DFT results

## 3R-MoSSe (space group R3m)
rev-vdW-DF2 results
remark: without LO-TO splitting
highest zone-center phonon frequency: 428 cm-1
experimental value: MoSSe (P3m1): highest zone-centre phonon 442 cm⁻¹ (film, 1 layer, 10 K, Raman)

## CaMgPd2Ge2 (space group P-3m1)
GAM results
remark: without LO-TO splitting
highest zone-center phonon frequency: 274 cm-1

## Al5As2P3 (space group Imm2)
PET-OMAD-S (machine-learned potential) results
bulk modulus: 77 GPa

## AgCo7 (space group Fm-3m)
PBEsol results
calculated band gap: 0.00 eV